- Sr2CuO3 in Immm, +2% uniaxial strain along [001], other dimensions held: HSE06 hybrid DFT calculated band gap 0.00 eV [observed: unstrained Sr2CuO3 (Immm): optical gap 1.5 eV (roughly, the absorption edge, at an unstated temperature)]
- ZrTiW in Imma: DFT-LDA (remark: doubtful: it includes the strain energy of another functional's geometry) formation energy -0.02 eV/atom
- Zn5Tl2S8 in I-4m2: r2SCAN meta-GGA hole mass (harmonic mean over directions) 0.455 m_e
- Ta3Nb3Ir2 in Pmm2: SevenNet-0 (machine-learned potential) shear modulus (Hill average) 48.86 GPa, Young's modulus (Hill average) 136.5 GPa, Poisson's ratio (Hill average) 0.397, longitudinal speed of sound in a polycrystal 4.460 km/s, transverse speed of sound in a polycrystal 1.843 km/s, elastic Debye temperature 239.6 K
- δ-LiAlO2: r2SCAN meta-GGA mean lattice thermal conductivity at 300 K 24.02 W/(m K), lattice thermal conductivity across the c axis at 300 K 25.43 W/(m K), lattice thermal conductivity along the c axis at 300 K 21.18 W/(m K), mean lattice thermal conductivity at 300 K with a single isotope of each element 24.21 W/(m K) [observed: LiAlO2 (P41212): thermal conductivity 13.5 W/(m K) (300 K, experimental value quoted from Ortiz et al.)]
- zinc blende ZnSe in F-43m: AFQMC cohesive energy 2.877 eV/atom [observed: cohesive energy 2.7 eV per atom (zincblende)]
- Ba2Sr2ZnAu in P-4m2: HISS volume 43.3 Å³/atom
- AlGe3C3N in Pm: r2SCAN meta-GGA electron effective mass 0.40 m_e
- Mg3Zr4Al in P4/mmm: r2SCAN meta-GGA density 4.560 g/cm³, mean distance to the nearest neighbour 3.006 Å, lattice constant a 3.493 Å, lattice constant c 13.87 Å, mean distance from the Zr site to its first shell of neighbours 3.139 Å
- LaNi4Ga in Cmmm: GGA-PBEsol resistivity at 300 K 17.8 μΩ cm
- Cd3HgS2Te2 in P3m1, +1% uniaxial strain along [0001]: N12 lowest optical phonon at the zone centre (negative if imaginary) 20.56 cm⁻¹
- HfZrSn2Te8 in I-4m2: GGA-PBEsol lowest optical phonon at the zone centre (negative if imaginary) -51.38 cm⁻¹